First-principles data

DFT-PBEsol gives ZrGeO4 (Cmmm) (+3% uniaxial strain along [100]) a calculated bandgap energy of 1.27 eV.
GW (G₀W₀@PBE) gives ZrNF (zirconium nitride fluoride) (F-43m, no. 216) (+0.5% uniaxial strain along [001]) a calculated bandgap energy of 4.38 eV.
HSE06@PBE gives ordered InP0.75As0.25 (Amm2, no. 38) a calculated bandgap energy of 0.75 eV.
DFT-PBE predicts that Sn2In2CuAg3 (Pm, no. 6) (+2.4% biaxial strain in the (100) plane, other dimensions held) has a calculated bandgap energy of 0.00 eV.
DFT-HSE06 predicts that a sheet of GaSbSe3 has a calculated bandgap energy of 0.00 eV.
Measurements on unstrained ZrO2 (tetragonal, P42/nmc) find a band gap of 5.8 eV. mBJ gives tetragonal zirconium dioxide (-1.5% biaxial strain in the (100) plane) a calculated bandgap energy of 4.93 eV.
In experiments on AlGaO3 (alloy, R-3c), the band gap is 6.45 eV (film, XPS energy-loss onset). PBEsol+D3(BJ) gives monoclinic AlGaO3 (C2/m, no. 12) a calculated bandgap energy of 3.21 eV.
RPBE predicts that α-lithium aluminum oxide (R-3m, no. 166) (-1% uniaxial strain along [0001]) has a calculated bandgap energy of 5.99 eV.
r2SCAN+rVV10 predicts that ordered Hf0.5Ti0.5S2 (P-3m1, no. 164) has a calculated bandgap energy of 0.58 eV.
DFT-r2SCAN predicts that ordered InP0.8As0.2 (I-4m2, no. 119) (-1.5% biaxial strain in the (001) plane) has a calculated bandgap energy of 0.83 eV.
When AlGa2N3 (alloy, P63mc) is measured, the band gap is 4.09 eV (film, photoluminescence peak). GLLB-SC gives AlGa2N3 (Cmc21) a calculated bandgap energy of 4.29 eV.
DFT-PBE predicts that SnC2 (P-3m1, no. 164) has a calculated bandgap energy of 0.00 eV.
DFT-PBE gives ordered HgS0.4Se0.4Te0.2 (C222, no. 21) a calculated bandgap energy of 0.00 eV.
DFT (LDA) gives ordered MoS1.5Te0.5 (P3m1, no. 156) a calculated bandgap energy of 0.25 eV.
LDA+SOC predicts that BSb (P63/mmc) has a calculated bandgap energy of 0.00 eV.
DFT-HSE06 predicts that AlVO4 (aluminium vanadate) (I4_1/a, no. 88) has a calculated bandgap energy of 3.35 eV.
DFT-HSE06 predicts that SnTiPb2O6 (Pmm2, no. 25) (on the lattice of Ba2TiSnO6) has a calculated bandgap energy of 2.97 eV.
Experiment gives unstrained Cu2ZnSnSe4 (I-4) a band gap of 1.05 eV (single crystal, electrolyte electroreflectance). DFT-r2SCAN predicts that stannite-type CZTSe (+2.4% biaxial strain in the (001) plane) has a calculated bandgap energy of 0.00 eV.
HSE06@PBE gives a sheet of InTe (indium monotelluride) (on the lattice of InSe) a calculated bandgap energy of 1.81 eV.
DFT-r2SCAN predicts that GaScO3 (R32, no. 155) (+2.4% biaxial strain in the (0001) plane, other dimensions held) has a calculated bandgap energy of 4.10 eV.
HSEsol predicts that MnLi2O2F (Cc, no. 9) has a calculated bandgap energy of 1.96 eV.
DFT-r2SCAN gives CsPbBr3 (I4/mcm) a calculated bandgap energy of 2.13 eV.
DFT-PBE predicts that ordered Sn0.2Si0.3Ge0.5 (R3m, no. 160) (-1.5% uniaxial strain along [1-100]) has a calculated bandgap energy of 0.00 eV.
PBE+D3(BJ) gives ordered GaSe0.625S0.375 (P3m1, no. 156) (+0.5% biaxial strain in the (0001) plane) a calculated bandgap energy of 0.91 eV.